DFT results

r2SCAN+rVV10 gives CaMg2Bi2 [P-3m1] a me* of 0.31 m₀.
r2SCAN+rVV10 predicts that Th4PSe4 [C2/m] has a formation energy per atom of -1.87 eV per atom.
r2SCAN+U shifted to the HSE06 gap gives CsCuFeF6 [P1] a threshold energy for direct absorption of 1 per micrometer of 4.04 eV, a computed optical absorption onset relative to Eg of 0.02 eV, a threshold energy for direct absorption of 10 per micrometer of 4.88 eV, a direct-transition absorption coefficient α(589 nm) of 0.00 per μm and a maximum theoretical PV efficiency for a 0.5-micrometer-thick absorber (direct absorption only) of 0.0 %.
DFT (r2SCAN) predicts that Cs2Pd3ScF12 [R-3m] has a Fermi-level density of states of 0.014 per eV per atom.
r2SCAN+rVV10 shifted to the HSE06 gap predicts that Cs5IF4 [C2/m] has a threshold energy for direct absorption of 1 per micrometer of 5.42 eV, a computed optical absorption onset relative to Eg of 0.94 eV, a threshold energy for direct absorption of 10 per micrometer of 6.03 eV, a direct-transition absorption coefficient α(589 nm) of 0.00 per μm and a maximum theoretical PV efficiency for a 0.5-micrometer-thick absorber (direct absorption only) of 0.0 %.
DFT (r2SCAN) gives Ru-99 Mossbauer data on Hf3NbRu4 [Pmmm] an average isomer shift relative to Ru metal of -0.07 mm/s.
DFT (r2SCAN) gives La3Ag2Au9 [Immm] a R(450 nm) of 42 %, a R(550 nm) of 51 %, a R(633 nm) of 59 % and a R(650 nm) of 61 %.
DFT (r2SCAN) gives BaMoO4 [P21/m] a bulk-to-shear modulus ratio of 2.52, a longitudinal wave velocity of 3.41 km/s, a shear wave velocity of 1.74 km/s, an average elastic wave velocity vm of 1.95 km/s, a TD of 225 K and a theoretical minimum κL of 0.58 W/(m K). Experimentally, BaMoO4 (I41/a) has a Debye temperature of 295 K (calorimetric, relaxation calorimetry at very low temperatures).
r2SCAN+rVV10 shifted to the HSE06 gap gives TlSb(CO3)2 [C2/c] a nb(589 nm) of 1.86, a refractive index at 589 nm at 5° to the c axis of 1.93 and a RI at 589 nm (almost normal to the bc plane) of 2.03.
DFT (r2SCAN) gives Hf2CrZn [P4/mmm] a mean atomic volume of 17.6 Å³/atom.
DFT (r2SCAN) gives MnRh5B2 [Immm] an elastic tensor component C11 of 297 GPa, an elastic tensor component C12 of 132 GPa, an elastic tensor component C13 of 205 GPa, an elastic tensor component C22 of 424 GPa, an elastic tensor component C23 of 148 GPa and an elastic tensor component C33 of 300 GPa.
r2SCAN+rVV10 predicts that Bi3InTe6 [Cmc21] has a formation energy per atom of -0.19 eV per atom.
hybrid DFT (HSE06) gives C8H5FeNO2 [P212121] a computed Eg (direct) of 5.10 eV and a computed electronic band gap Eg with SOC included of 5.07 eV.
hybrid DFT (HSE06) gives Eu2(CN2)Cl2 [C2/m] a computed energy gap of 3.13 eV.
DFT (r2SCAN) gives Sr2InGa2 [P4/mbm] a mean atomic volume of 28.2 Å³/atom.
r2SCAN+rVV10 gives C14H10ClN3S2 [P21] a me* of 6.20 m₀.